{"compound": "Bi2PCl2I", "space_group": "Pmn21", "method": "DFT-LDA", "electron effective mass [m₀]": 0.50}
{"compound": "Na2Si2Se5", "space_group": "Cmcm", "system": "neutral H interstitial defect (H_i), 36-atom cell, from the pure elements", "method": "LAK", "remark": "doubtful: it includes the strain energy of another functional's geometry", "E_f [eV]": 2.69}
{"compound": "SnGe3", "space_group": "P3m1", "method": "DFT (PBEsol)", "mean atomic volume [Å³ per atom]": 25.7}
{"compound": "SnPbGe2Se4", "space_group": "Pm", "system": "Ga on the Ge site (GaGe) (site 2 of 2), under +2.25% of biaxial strain in the (001) plane (on the ordered crystal's own axes), 1 in 8", "method": "rVV10", "calculated widest DOS gap near the Fermi level EF [eV]": 0.757, "calculated energy separation between the highest filled and lowest empty states [eV]": 0.000}
{"compound": "orthorhombic GeSe", "system": "freestanding sheet, 1 layer", "method": "DFT-LDA", "remark": "doubtful: it includes the strain energy of another functional's geometry", "E_f [eV per atom]": -0.10}
{"compound": "HfZrTaSe6", "space_group": "Cm", "system": "freestanding sheet, 1 layer", "method": "DFT-LDA", "WF [eV]": 5.28}
{"compound": "Nb2O5", "space_group": "Pmmn", "method": "SevenNet-0+D3(BJ) (machine-learned potential)", "mean atomic volume [Å³ per atom]": 14.5, "lab value": "Nb2O5 (C2/c): volume 11.91 Å³/atom (diffraction)"}
{"compound": "γ-CuBr", "method": "r2SCAN meta-GGA", "arithmetic mean of the Voigt and Reuss shear moduli [GPa]": 11.38, "isotropic Young's modulus in the Voigt–Reuss–Hill (VRH) scheme [GPa]": 31.73, "elastic stiffness coefficient c11 [GPa]": 57.91, "elastic stiffness coefficient c12 [GPa]": 45.42, "elastic stiffness coefficient c44 [GPa]": 17.00, "Voigt-Reuss-Hill Poisson ratio ν_VRH": 0.393, "lab value": "C11 43.5 GPa, C12 34.9 GPa, C44 14.7 GPa"}
{"compound": "pyrite-type RhSe2", "space_group": "Pa-3", "system": "(001)-oriented surface, 6.1 Å film", "method": "PET-OMAD-S (machine-learned potential)", "γ_surf [J/m^2]": 0.54}
{"compound": "Cd3Zn2Se4Te", "space_group": "Cm", "method": "SCAN", "calculated energy band gap [eV]": 0.93}
{"compound": "SrTeO3", "space_group": "P21/m", "method": "DFT (PBEsol)", "polycrystalline transverse sound velocity [km/s]": 2.038, "elastic Debye temperature θD [K]": 268.9}
{"compound": "NaH", "space_group": "Fm-3m", "system": "(001) surface, 16.8 Å film", "method": "DFT (PBE)", "IP [eV]": 4.21}
{"compound": "C11b MoSi2", "system": "(001)-oriented surface, 7.8 Å film", "method": "PET-OMat-S (machine-learned potential)", "γ_surf [J/m^2]": 2.11}
{"compound": "Al2O3", "space_group": "R-3", "system": "(11-20)-oriented surface, 7.2 Å film", "method": "DFT (PBE)", "IP [eV]": 7.20}
{"compound": "rutile SnO2", "space_group": "P42/mnm", "system": "(100)-oriented surface, 9.7 Å film", "method": "DFT (PBE)", "γ_surf [J/m^2]": 1.06}
{"compound": "CdZnSSe", "space_group": "P3m1", "system": "neutral Se vacancy (VSe) (next to 4 Cd), 32-atom cell, from the pure elements", "method": "DFT (PBE)", "remark": "doubtful", "E_f [eV]": 2.02}